First-principles data

BaPbSn$_2$O$_6$ (Amm2) | PET-OMat-S (machine-learned potential) | volume per atom: 14.6 Å^3/atom
AgAu$_7$CuSn$_2$ (Cm), -0.75% uniaxial strain along [100] | PET-OMat-S (machine-learned potential) | volume per atom: 19.2 Å^3/atom
CdSiN$_2$ (I$\bar{4}$2d), -1.2% biaxial strain in the (001) plane | PET-MAD-S 1.6 (machine-learned potential) | volume per atom: 11.7 Å^3/atom
Mo$_4$Co$_3$Ni$_3$ (P3m1) | MACE-MPA-0 (machine-learned potential) | volume per atom: 13.0 Å^3/atom
Mo$_3$WTe$_8$ (Imm2), -1.6% uniaxial strain along [100] | rev-vdW-DF2 | volume per atom: 25.1 Å^3/atom
Sn$_2$Pb$_2$HgSe$_5$ (Cm) | PET-OMat-S (machine-learned potential) | volume per atom: 28.4 Å^3/atom
La3SnN2 (I4/mmm), at 1 GPa | r²SCAN | volume per atom: 24.3 Å^3/atom
C$_{10}$H$_6$Te$_2$ (P$\bar{1}$) | PET-OMat-S+D3(BJ) (machine-learned potential) | volume per atom: 12.5 Å^3/atom [experimental value: volume = 13.11 Å³/atom (298 K, diffraction)]
RuO$_4$ (C2/c), at 1.5 GPa | PET-MAD-S 1.6+D3(BJ) (machine-learned potential) | volume per atom: 14.0 Å^3/atom
Co5Cu (P2/m), -3% biaxial strain in the (010) plane | GGA-PBEsol | volume per atom: 10.2 Å^3/atom
YZrGe (I4/mmm) | r²SCAN | volume per atom: 22.9 Å^3/atom
PbHgTe$_2$ (C2/m), -1.6% biaxial strain in the (010) plane | r²SCAN | volume per atom: 31.4 Å^3/atom
Pd4Cu5 (C2/m) | r²SCAN | volume per atom: 13.2 Å^3/atom
CdMoF$_6$ (R$\bar{3}$), -1.6% biaxial strain in the (0001) plane | WC | volume per atom: 14.1 Å^3/atom
Ru6Rh6CuNi3 (Fmm2) | r²SCAN | volume per atom: 13.0 Å^3/atom
Y4PdO7 (C2/m) | GGA-PBEsol | volume per atom: 13.0 Å^3/atom
Ca$_2$Ir$_4$GaSi$_3$ (P$\bar{4}$m2) | SevenNet-l3i5 (machine-learned potential) | volume per atom: 17.4 Å^3/atom
IrRh6In (P4/mmm) | r²SCAN | volume per atom: 14.5 Å^3/atom
Hg$_5$S$_4$Te (I$\bar{4}$) | GGA-PBEsol | volume per atom: 27.1 Å^3/atom
AlAsO$_4$ (C222$_1$) | HSE | volume per atom: 16.2 Å^3/atom [experimental value: AlAsO4 (P3121): volume = 13.61 Å³/atom (173 K, diffraction)]
Mg2ZrCu4Ge (P4/mmm) | r²SCAN | volume per atom: 15.3 Å^3/atom
Ti$_3$ZrO (Pm$\bar{3}$m) | vdW-DF2 | volume per atom: 16.2 Å^3/atom
CaCu$_2$O$_3$ (Pmmn), -1.5% uniaxial strain along [100] | r²SCAN | volume per atom: 12.1 Å^3/atom
La$_2$YScO$_6$ (P2$_1$/c), +1.6% biaxial strain in the (001) plane | r²SCAN | volume per atom: 14.6 Å^3/atom